At the r2SCAN meta-GGA level, Ta8BaC8 [P-42m, tetragonal] shows a magnetic moment of 0.0 μB per atom.
At the r2SCAN meta-GGA level, Sn on Sb's site in MgSb2O4 [P42/mbc] shows a room-temperature width of the acceptor's emission band of 0.52 eV.
According to r2SCAN meta-GGA, arsenolite (arsenic trioxide) has a volume of 18 Å³ per atom. In experiments on it, the volume is 16.98 Å³/atom (diffraction).
According to r2SCAN meta-GGA, Bi3LaK3CsS8 [R32, rhombohedral] has a volume of 29 Å³ per atom.
At the r2SCAN meta-GGA level, AlGaCo(212) [Pnma, orthorhombic] (no spin) shows a work function of 4.7 eV.
At the HSE06 hybrid DFT level, Ca2Sr2BaSi2N6 [C2/c, monoclinic] shows a calculated band gap of 2.8 eV.
At the r2SCAN meta-GGA level, Zr5U4C9 [P-31m, trigonal] shows a density of 9.89 g/cm³, an energy above competing phases of 9 meV/atom, a cohesive energy of 7.28 eV/atom and a states at Fermi level of 0.51 per eV per atom.
According to RPBE, the (112) surface of Fe2Co4SiAs [P4/mmm] (remark: relaxed again to a c axis 10% longer than its try's) has an adsorption energy of H by RPBE of -0.58 eV, an adsorption energy of OH by RPBE of -0.09 eV and an adsorption energy of H less that of OH by RPBE of -0.49 eV.